Calculated properties

When Ca3PbO5 (space group P-43m) is calculated with DD-RSH-CAM, the computed smallest direct gap is 2.404 eV.

When Al5N3P2 (space group R3m) is calculated with HISS (remark: doubtful), the computed smallest direct gap is 0.610 eV.

When LiCd2GaSe4 (space group I-4) is calculated with DD-r²SCANH, the computed smallest direct gap is 2.691 eV.

When Zn2Sn2As3Sb (space group C2) (biaxially strained by -1.6% in the (001) plane) is calculated with HSE06, the computed smallest direct gap is 0.532 eV, the energy relative to the unstrained cell is 4.764 meV/atom and the mean in-plane stress, positive in tension is -1.741 GPa.

When CdZn3S3Te (space group Cm) is calculated with r²SCAN, the computed smallest direct gap is 0.741 eV.

When CaHgIn2F10 (space group P-1) is calculated with DD-r²SCANH, the computed smallest direct gap is 7.639 eV.

When BaTiTa2O8 (space group C2/m) is calculated with HSE06, the computed smallest direct gap is 4.719 eV.

When Ruddlesden-Popper Sr2TiO4 (strained +2.4% in shear between [110] and [001]) is calculated with HSE06, the computed smallest direct gap is 3.655 eV.

We ran SCAN0 on Al4P3As (space group Amm2) (-3% biaxial strain in the (010) plane) and found that its computed smallest direct gap is 2.520 eV.

When MgIn2HfO6 (space group R3) (-1.5% uniaxial strain along [11-20]) is calculated with EV93, the computed smallest direct gap is 3.175 eV.

We ran r²SCAN+SOC on Ga2Al3Sb5 (space group I-4m2) and found that its computed smallest direct gap is 0.773 eV.

When HgIn2Se4 (space group P-42m) is calculated with revTPSS, the computed smallest direct gap is 0.809 eV. When HgIn2Se4 (I-4) is measured, the band gap is 1.58 eV (experimental column of Table 2).

When In2Ga4PAs5 (space group P3m1) is calculated with HSE06, the computed smallest direct gap is 0.783 eV.

We ran HSE12s on moganite (SiO2) (space group C2/c) (biaxially strained by -1.5% in the (100) plane) and found that its computed smallest direct gap is 8.394 eV, its energy relative to the unstrained cell is 0.928 meV/atom and its mean in-plane stress, positive in tension is -0.706 GPa. As measured, unstrained SiO2 (P42/mnm) has an optical gap of 8.75 eV (single crystal, 290 K, optical absorption threshold).

When BaS2 (space group Immm) is calculated with DD-PBE0, the computed smallest direct gap is 2.967 eV.

When stannite Cu2CdSnS4 (space group I-42m) is calculated with LAK, the computed smallest direct gap is 0.571 eV. In experiments on it, the band gap is 1.37 eV.

We ran HSE06 on Fr2LiScBr2Cl4 (space group I4/mmm) and found that its computed smallest direct gap is 4.876 eV.

We ran HSE06 on Mg2AgGaSe4 (space group I-42m) (strained +3.38% in shear between [100] and [001]) and found that its computed smallest direct gap is 2.428 eV.

When CaZrSn2O7 (space group C2) (on the lattice of CaZrTi2O7) is calculated with HSE06, the computed smallest direct gap is 4.764 eV.

When CdZn4Se4Te (space group Imm2) (at 1.5 GPa) is calculated with r²SCAN+rVV10, the computed smallest direct gap is 1.299 eV.

We ran GW (G0W0 from HSE06) on BiTaO4 (space group I41/a) and found that its computed smallest direct gap is 5.111 eV. Experiment gives BiTaO4 (P-1) a band gap of 3.06 eV (powder, UV-vis diffuse reflectance).

When CsRb3Cl8 (space group Cm) (keeping the CsRb3Br8 lattice) is calculated with PBEsol, the computed smallest direct gap is 2.523 eV.

When Pb4SSe2Te (space group R3m) (at 2 GPa) is calculated with r²SCAN, the computed smallest direct gap is 0.675 eV.

When PdSnS4 (space group C2/m) is calculated with HSE06+D3(BJ), the computed smallest direct gap is 1.616 eV.

When In3P2Sb (space group I-4m2) is calculated with TM, the computed smallest direct gap is 0.189 eV.

When Li6SbO5I (space group F-43m) is calculated with vdW-DF2, the computed smallest direct gap is 1.753 eV.

When MgO (space group R-3m) is calculated with HSE06, the computed smallest direct gap is 5.838 eV. Experimentally, MgO (Fm-3m) has a band gap of 7.7 eV (approximate).

When Na3In3SeS5 (space group P31m) (at 2 GPa) is calculated with r²SCAN, the computed smallest direct gap is 2.643 eV.

We ran rVV10 on GaCl2Br (space group C2/m) and found that its computed smallest direct gap is 3.111 eV.

When B3 BeS is calculated with DD-RSH-CAM, the computed smallest direct gap is 7.456 eV.

We ran PBEsol on MgCd2ZnSe4 (space group Pm) (at 2 GPa) and found that its computed smallest direct gap is 1.100 eV.

We ran HISS on Ba2H3Cl (space group P-3m1) and found that its computed smallest direct gap is 3.854 eV.